DFT results

## Ga3In2Bi5 (I-4m2), +2.4% biaxial strain in the (100) plane
r²SCAN+SOC results
D(E) averaged from about 0.2 eV below to about 0.2 eV above E<sub>F</sub>: 0.129 states/eV per atom

## SnSrK<sub>2</sub>Te<sub>4</sub> (I-42m)
DFT-HSE06 results
softest optical mode frequency at q = 0 (negative if unstable): 48.74 cm⁻¹

## Ag<sub>4</sub>Rb<sub>3</sub>KSe<sub>4</sub> (I4mm), applied [001]–[110] shear of +5.4%
DFT-r2SCAN results
softest optical mode frequency at q = 0 (negative if unstable): 29.55 cm⁻¹

## zinc-blende AlN, uniaxial strain ∥ [110]: -3%, transverse dimensions constant
DFT-r2SCAN results
remark: without LO-TO splitting
highest-frequency Γ mode without LO–TO splitting: 698 cm⁻¹
experiment: AlN (F-43m): highest zone-centre phonon = 646 cm⁻¹ (film, infrared spectroscopic ellipsometry)